Cr2Mn3H5 (space group C2/m), (301) surface | DFT (r2SCAN) | surface energy σ: 1.4 J/m^2
Y3Rh2Ge (space group Pnma) | DFT (r2SCAN) | heat of formation: -0.9 eV/atom
Cr2Ir3Mn2Pt (space group Pmm2) | DFT (r2SCAN) | bulk elastic modulus: 208 GPa
Bi3CoRh (space group Cmmm), double counting: fixed, kelvin: 600 | PBEsol+DMFT at 600 K with a fixed double counting, paramagnetic | theoretical paramagnetic-phase band gap from dynamical mean-field theory: 0.0 eV | DMFT mass enhancement: 2.80 | DMFT Sommerfeld coefficient per mole of formula units: 48.4 mJ/(mol K²) | largest long-lived local moment of the paramagnet along a single axis from dynamical mean-field theory: 1.31 Bohr magnetons | largest equal-time local moment ⟨m_z²⟩^(1/2) from dynamical mean-field theory (DMFT): 1.76 Bohr magnetons
Ca(BrO3)2 (space group P-3) | DFT (r2SCAN) | mean atomic volume: 16 Å3/atom
Zn3AlSb3 (space group C2/c) | r2SCAN+rVV10 | mean atomic volume: 25 Å3/atom
vanadium dioxide (space group Cmcm) | hybrid DFT (HSE06) | mean atomic volume: 12 Å3/atom; vs experimental value: VO2 (P21/c): volume 9.79 Å³/atom (diffraction)
HfMn2Ti4(11-20) surface (space group R-3m) | DFT (r2SCAN) | surface energy σ: 2.0 J/m^2